Calculated properties

Bi4O7 [P-1] | DFT (r2SCAN) | E_form -1.19 eV/atom
Ta4In [C2/m] | DFT (r2SCAN) | E_form 0.04 eV/atom
Ti₅Ge₄ [Pnma] | DFT (r2SCAN) | E_form -0.74 eV/atom
LuAuAl [P6̄2m] | DFT (r2SCAN) | E_form -0.84 eV/atom
V₅C₂ [C2/c] | DFT (r2SCAN) | E_form -0.45 eV/atom
Ti₅Si₄ [Pnma] | DFT (PBEsol) | E_form -0.86 eV/atom [experimental value: Ti5Si4 (P41212): formation enthalpy = -0.786 eV/atom (mass spectrometry)]
HfTi3N [C2/m] | DFT (r2SCAN) | E_form -0.76 eV/atom
ZrMoO₅ [C2/c] | hybrid DFT (HSE06) | E_form -2.57 eV/atom